L12 Ni3Sn (Pm-3m) (+1% biaxial strain in the (001) plane) was studied in WC, where its computed bandgap energy equals 0.00 eV. Measurements on unstrained Ni3Sn (P63/mmc) find a band gap of 0 eV (metallic, no gap). Within r2SCAN+D3(BJ), C5FeO5 (C2/c, no. 15) (at 3 GPa) is found to have a computed bandgap energy of 3.73 eV. Within r2SCAN meta-GGA, PdPt2NiGe2 (P3m1, no. 156) (+3% uniaxial strain along [1-100]) is found to have a computed bandgap energy of 0.00 eV. Within HSE06+D3, CH3Cl (Cmc2_1, no. 36) (at 4.5 GPa) is found to have a computed bandgap energy of 7.26 eV. Te2SeSO8 (Cm) (+1% uniaxial strain along [010], other dimensions held) was studied in MN15, where its computed bandgap energy equals 5.95 eV. Within SCAN, Ag3Sn (P6_3/mmc, no. 194) is found to have a computed bandgap energy of 0.00 eV. When Ag3Sn (Pmmn) is measured, the band gap is 0 eV (a metal, no gap). TaCu2Al5 (I4/mmm, no. 139) (at 6 GPa) was studied in DFT (PBEsol), where its computed bandgap energy equals 0.00 eV. Within HSE06 hybrid DFT, TiWMn (I4mm, no. 107) (+2% biaxial strain in the (110) plane) is found to have a computed bandgap energy of 0.00 eV.